How well do first-principles methods describe BaCuB2O5 (C2)?

### Volume
| source | value | notes |
|---|---|---|
| revPBE+D3 | 13.29 Å³/atom | calculated |
| HSEsol | 12.83 Å³/atom | calculated |
| HSE06+D3 | 12.78 Å³/atom | calculated |
| revPBE | 14.23 Å³/atom | calculated |
| PBEsol | 12.99 Å³/atom | calculated |
| HSE06 | 13.32 Å³/atom | calculated |
| LDA | 12.41 Å³/atom | calculated |
| r²SCANh | 13.09 Å³/atom | calculated |
| r²SCAN0 | 12.99 Å³/atom | calculated |
| PET-OMat-S (machine-learned potential) | 13.72 Å³/atom | calculated |
| r2SCAN | 13.16 Å³/atom | calculated |
| r²SCAN+rVV10 | 12.87 Å³/atom | calculated |
| PBE | 13.69 Å³/atom | calculated |
| PBE0 | 13.3 Å³/atom | calculated |
| measured | 13.04 Å³/atom | diffraction |

### Static dielectric constant
| source | value | notes |
|---|---|---|
| PBE | 9.79 | calculated |
| B3LYP | 8.3 | calculated |
| PBE0 | 8.05 | calculated |
| RPBE | 11.1 | calculated |
| r²SCAN+rVV10, with HSE06's ε∞ | 7.24 | calculated |
| PBE+D3 | 9.1 | calculated |
| HSEsol | 7.73 | calculated |
| LDA | 8.92 | calculated |
| HSE06+D3 | 7.53 | calculated |
| r²SCAN, with HSE06's ε∞ | 7.53 | calculated |
| PBEsol | 9.27 | calculated |
| BLYP | 10 | calculated |
| r²SCAN+U, with HSE06's ε∞ | 7.51 | calculated |
| HSE06 | 8.15 | calculated |
| measured | 7.3 | ceramic, microwave frequency |